Within PBE, a (100)-oriented Cd2HgSeTe2 surface (space group I-4m2) (9.2 Å film) is found to have a VBM depth below vacuum of 5.21 eV. Within PET-OMat-S (machine-learned potential), a (010)-oriented CuNiCo surface (space group Imm2) (7.0 Å film) is found to have a surface energy per unit area of 2.17 J m-2. Within r2SCAN, an Al substitutional on Mg in ZnAg6Mg (space group P4/mmm) (1 in 4) is found to have a ΔE_sub of 0.35 eV. Cd2Zn2SSeTe2 (space group Pmm2) was studied in PBEsol, where its mean atomic volume equals 26.9 Å³ per atom. Hg3Cd3S3TeSe2 (space group P31m) was studied in HSEsol, where its calculated E_g equals 0.49 eV. NiAs-type NiTe (space group P63/mmc) was studied in PBE, where its electronic density of states near the Fermi level (within about 0.4 eV) equals 0.626 states/eV per atom. Within PBEsol, a (11-20)-oriented ZnK4As2 surface (space group R-3m) (5.7 Å film) is found to have a calculated E_g of 0.56 eV. a (11-20)-oriented LiNbO3-type TaLiO3 surface (7.7 Å film) was studied in MACE-MPA-0 (machine-learned potential), where its surface energy per unit area equals 1.22 J m-2. In the lab, NiCoFe (alloy, Fm-3m) shows a bulk modulus of 177 GPa (from single-crystal sound velocities). NiCoFe (space group P3m1) was studied in EAM (force field), where its bulk modulus K equals 152 GPa. The (100) surface of orthorhombic ZnGeN2 (space group Pna21) (13.6 Å film) was studied in PBE0@PBE, where its conduction band minimum below the vacuum level equals 3.69 eV. Al4As3Sb (space group Pmm2) was studied in PBE, where its calculated widest gap in the density of states around E_F equals 0.962 eV and its calculated electronic gap between occupied and empty levels equals 0.962 eV. Neutral antisite As on the In sublattice in zinc blende InAs (space group F-43m) (32-atom cell) was studied in PBE, where its average outward movement of the atoms coordinating the defect site equals -0.030 Å and its maximum host-atom displacement equals 0.030 Å.